At the r²SCAN+D4 level, AgCuHgI4 (space group P222) shows a theoretical direct gap Eg,dir of 0.807 eV.
At the PBE level, AlN2Y (space group P3m1) (using the InAlN2 cell parameters) shows a theoretical direct gap Eg,dir of 2.651 eV.
At the TPSS level, tetragonal HfO2 (-1% equibiaxial strain in (001)) shows a theoretical direct gap Eg,dir of 4.904 eV. In experiments on unstrained HfO2 (phase not stated), the smallest direct gap is 5.9 eV.
At the PBE level, HfO8SiTiZr (space group I-4m2) ((001)-plane biaxial strain: +1.6%, cell clamped out of plane) shows a theoretical direct gap Eg,dir of 3.590 eV.
According to PBE0, CuKN2Ti (space group P-4m2) has a theoretical direct gap Eg,dir of 3.149 eV.
According to HSE06@PBE, Mg3O4Zn (space group P4/mmm) has a theoretical direct gap Eg,dir of 4.950 eV.
According to PW91, a sheet of SnGeSe4 has a theoretical direct gap Eg,dir of 0.409 eV.
According to PBE, HfO4Ti (space group Pmn21) (external pressure of 20 GPa) has a theoretical direct gap Eg,dir of 2.572 eV.
At the LDA level, CaO6SrTi2 (space group P4/mmm) shows a theoretical direct gap Eg,dir of 2.130 eV.
According to GLLB-SC, HfO2SSn (space group P4/mmm) has a theoretical direct gap Eg,dir of 1.445 eV.
At the HSE06@PBE level, Ge3N8Si3 (space group C2) (+1.5% [010]/[001] shear strain) shows a theoretical direct gap Eg,dir of 4.811 eV.
According to GLLB-SC, MgCd2Zn3O6 (space group Cm) (at 10 GPa) has a theoretical direct gap Eg,dir of 2.096 eV.
At the LAK level, Hg3S5SeZn3 (space group P3m1) ((0001)-plane biaxial strain: +2%, cell clamped out of plane) shows a theoretical direct gap Eg,dir of 0.319 eV.
At the r²SCAN level, defect chalcopyrite Ga2S4Zn shows a theoretical direct gap Eg,dir of 2.941 eV.
According to HSE06@PBE, GaInS2 (space group P63mc) (using the InGaSe2 cell parameters) has a theoretical direct gap Eg,dir of 1.168 eV.
According to LDA, GaS (space group P-6m2) ((0001)-plane biaxial strain: +3%, cell clamped out of plane) has a theoretical direct gap Eg,dir of 0.921 eV. Experiment gives unstrained GaS (P63/mmc) a smallest direct gap of 3.05 eV.